rock-salt nickel hydride | LDA | average volume per atom: 6.0 Å³ per atom
matlockite-type BaFCl | LDA | average volume per atom: 21.7 Å³ per atom [experiment: volume = 23.25 Å³/atom (diffraction)]
Ta₂NbCN₂ (Amm2, #38) | r2SCAN | average volume per atom: 11.6 Å³ per atom
PdCd (P4/mmm) | SevenNet-l3i5 (machine-learned potential) | average volume per atom: 17.6 Å³ per atom [experiment: volume = 16.64 Å³/atom (diffraction)]
GaBP2 (P-4m2) | PBE | average volume per atom: 15.9 Å³ per atom
hexagonal lanthanum oxide, uniaxial strain ∥ [0001]: -1.2% | LAK | average volume per atom: 16.9 Å³ per atom [experiment: unstrained La2O3 (Ia-3): volume = 18.62 Å³/atom (diffraction)]
vanadium (Im-3m, #229), uniaxial strain ∥ [001]: +1% | PBE | average volume per atom: 13.5 Å³ per atom [experiment: unstrained V (Im-3m): volume = 13.83 Å³/atom (298 K, diffraction)]
wurtzite cadmium sulfide (P6₃mc, #186) | Stillinger-Weber (force field) | average volume per atom: 24.8 Å³ per atom [experiment: volume = 25.12 Å³/atom (diffraction)]
Ni₃PtAl₄ (Im-3m, #229) | PBEsol | average volume per atom: 12.5 Å³ per atom
Al₂NP (R-3m, #166) | PET-OMAD-S (machine-learned potential) | average volume per atom: 11.8 Å³ per atom
CaSi2 (I4/mmm) | WC | average volume per atom: 22.4 Å³ per atom [experiment: CaSi2 (P-3m1): volume = 22.25 Å³/atom (diffraction)]
TiTaNb₂C₄ (P4/mmm, #123) | r2SCAN | average volume per atom: 11.0 Å³ per atom
β-lithium nitride, uniaxial strain ∥ [1-100]: +1.5% | PET-MAD-S 1.6+D3(BJ) (machine-learned potential) | average volume per atom: 8.1 Å³ per atom [experiment: unstrained Li3N (P6/mmm): volume = 11.36 Å³/atom (diffraction)]
ordered Ga₀.₅Al₀.₅N (P3m1, #156), +2.4% biaxial strain parallel to (0001) | PBEsol | average volume per atom: 11.3 Å³ per atom
ordered ScAs₀.₇₅P₀.₂₅ (Pm-3m, #221) | PET-OMAD-S (machine-learned potential) | average volume per atom: 19.4 Å³ per atom
hexagonal cadmium telluride | PET-OMat-S (machine-learned potential) | average volume per atom: 36.4 Å³ per atom [experiment: CdTe (F-43m): volume = 34.01 Å³/atom (diffraction)]